Calculated properties

r2SCAN+rVV10 run on tetragonal Zn2TeS (space group I-42d, no. 122) finished: energy of formation = -0.7 eV/atom
r2SCAN run on spinel Ni2GeO4(100) surface finished: ionization energy = 6.5 eV
HSE06 run on monoclinic Gd5Ru2O12 (space group C2/m, no. 12) finished: computed band gap = 2.1 eV
r2SCAN run on orthorhombic MnFe4Si3(010) surface (space group Amm2, no. 38) finished: work function = 4.8 eV
r2SCAN+rVV10 run on P4Se3S3 (space group Pmc21) finished: density = 3.50 g/cm³, energy above competing phases = 158 meV/atom, cohesive energy = 3.14 eV/atom
HSE06 run on α-GaO(OH) (space group Pnma) finished: computed least direct gap = 5.47 eV, computed band gap with spin-orbit coupling = 5.46 eV; vs experiment: GaO(OH) (Pnma): band gap = 4.9 eV (nanostructure, UV-vis absorption); GaO(OH) (α, Pnma): optical gap = 5.27 eV (direct allowed transition, sol-gel dip-coated film on quartz, UV-VIS absorption)
PET-MAD, on structures that it relaxed and DFT didn't run on rhombohedral V3Mo3Ge2(10-11) surface (space group R32, no. 155) (remark: on (10−11), with the saddle 0.48 eV below the gas) finished: barrier to splitting gaseous H2O by a learned potential, which relaxed the structures = 0.00 eV
r2SCAN run on Y3GaO (space group Cmcm) finished: volume = 21 Å³/atom
the study of adsorption in HSE06 (starting from r2SCAN's structures) run on tetragonal Nb5S4(110) surface (space group I4/m, no. 87) finished: adsorption energy of H by HSE06 = -0.04 eV
r2SCAN+rVV10 run on monoclinic Ge5SbTe7 (space group Cm, no. 8) finished: energy of formation = 0.0 eV/atom
r2SCAN run on Li2SrMg10 (space group Fmmm) finished: net moment = 0.0 μB/atom
the study of adsorption in HSE06 (starting from r2SCAN's structures) run on tetragonal CrTiTaO6(110) surface (space group P4_2nm, no. 102) finished: adsorption energy of CO by HSE06 = -0.72 eV